Computed values

Calculations on ordered W0.5Mo0.5Se2 (space group #187) (-2.25% uniaxial strain along [0001]) with PBE+D3(BJ) yield an average volume per atom of 19.4 Å^3/atom.
Calculations on TaW3Mo2N6 (space group #156) with PET-OMat-S (machine-learned potential) yield an average volume per atom of 10.4 Å^3/atom.
With Stillinger-Weber (force field), we obtain for ordered HgSe0.8Te0.2 (space group #119) (+1.5% uniaxial strain along [100]) an average volume per atom of 29.3 Å^3/atom.
Calculations on KLi2CuS2 (space group P-6m2) with PBEsol yield an average volume per atom of 17.6 Å^3/atom.
Calculations on orthorhombic perovskite MgTiO3 with SevenNet-0 (machine-learned potential) yield an average volume per atom of 10.1 Å^3/atom. Measurements on MgTiO3 (R-3) find a volume of 10.26 Å³/atom (diffraction).
Calculations on ordered Hf0.5Zr0.5S2 (space group #164) with LDA yield an average volume per atom of 20.9 Å^3/atom.
With PBEsol, we obtain for PbZnSeTe (space group #69) an average volume per atom of 27.1 Å^3/atom.
With r2SCAN, we obtain for H2ZrMoO6 (space group #148) an average volume per atom of 9.1 Å^3/atom.
With PET-OMat-S (machine-learned potential), we obtain for CaPt5 (space group #191) (-1% biaxial strain in the (11-20) plane) an average volume per atom of 18.4 Å^3/atom.
Calculations on ordered Sc0.5Ga0.5N (space group #12) with SevenNet-l3i5 (machine-learned potential) yield an average volume per atom of 10.8 Å^3/atom.
With MACE-MPA-0 (machine-learned potential), we obtain for Y3AlO6 (space group #146) an average volume per atom of 13.0 Å^3/atom.
Calculations on Pr2MgSnO6 (space group P4/mmm) (at 5 GPa) with PBEsol yield an average volume per atom of 12.0 Å^3/atom.
With r2SCAN, we obtain for VMn2Sn (space group #225) (remark: doubtful) an average volume per atom of 16.0 Å^3/atom.
Calculations on NaTaS3 (space group Amm2) with PBEsol yield an average volume per atom of 22.0 Å^3/atom.
Calculations on ordered SnHf0.5Ti0.5O3 (space group #107) with SevenNet-0 (machine-learned potential) yield an average volume per atom of 14.1 Å^3/atom.
Calculations on Cd2Ga2O5 (space group #164) (at 4 GPa) with rev-vdW-DF2 yield an average volume per atom of 11.4 Å^3/atom.
Calculations on MgHg3Zn2S6 (space group #156) with MACE-MPA-0+D3(BJ) (machine-learned potential) yield an average volume per atom of 23.1 Å^3/atom.
With PBEsol, we obtain for Be3B2O6 (space group P42/mnm) an average volume per atom of 6.9 Å^3/atom.
With LDA, we obtain for tetragonal PbO (+0.75% biaxial strain in the (001) plane) an average volume per atom of 18.9 Å^3/atom. When unstrained PbO (P4/nmm) is measured, the volume is 19.65 Å³/atom (30 K, diffraction).
Calculations on Ag5AuSn2 (space group Pmm2) with PET-OMat-S (machine-learned potential) yield an average volume per atom of 19.4 Å^3/atom.
With PBE, we obtain for ordered HgS0.5Se0.5 (space group #156) an average volume per atom of 28.7 Å^3/atom.
With PBE, we obtain for Co2PtPdSi2 (space group #115) (+3% uniaxial strain along [001]) an average volume per atom of 14.1 Å^3/atom.
Calculations on CaC2-type BaO2 with PBE yield an average volume per atom of 17.0 Å^3/atom. Experiment gives BaO2 (I4/mmm) a volume of 16.52 Å³/atom (diffraction).
With vdW-DF-C09, we obtain for AuAg7InSb (space group Pm) (remark: doubtful) an average volume per atom of 18.8 Å^3/atom.
With PBEsol, we obtain for Ca2Bi2O5 (space group #14) an average volume per atom of 15.5 Å^3/atom.
Calculations on ZnSe (space group #129) with r²SCAN+D3(BJ) yield an average volume per atom of 22.2 Å^3/atom. In the lab, ZnSe (F-43m) shows a volume of 22.55 Å³/atom (diffraction).
Calculations on ordered MgS0.875Se0.125 (space group #156) (+1% uniaxial strain along [0001]) with PET-OMat-S (machine-learned potential) yield an average volume per atom of 23.7 Å^3/atom.
With rev-vdW-DF2, we obtain for GeScSbTe4 (space group #160) (+0.8% biaxial strain in the (0001) plane) an average volume per atom of 30.2 Å^3/atom.
With PBE+D3(BJ), we obtain for Ge3C (space group #156) an average volume per atom of 17.5 Å^3/atom.
Calculations on Ta2WC3 (space group C2/m) (-1% biaxial strain in the (001) plane) with PET-OMAD-S (machine-learned potential) yield an average volume per atom of 10.6 Å^3/atom.
Calculations on ordered Sn0.5Ge0.5Se0.5Te0.5 (space group #25) with PBEsol yield an average volume per atom of 27.5 Å^3/atom.
Calculations on ordered NaTa0.5Nb0.5O3 (space group #146) (-0.75% biaxial strain in the (0001) plane) with PET-OMat-S (machine-learned potential) yield an average volume per atom of 13.3 Å^3/atom.